Simulation summary

formula  space group  case  measured  theory  volume [Å³/atom]
Ca₂NiN₂  C2/m  +1% uniaxial strain along [010]  unstrained Ca2NiN2 (I4/mmm): volume = 15.56 Å³/atom (297 K, diffraction)  r2SCAN  15.1
ScMn₂Ga₄  I4/mmm  -  -  r2SCAN  15.6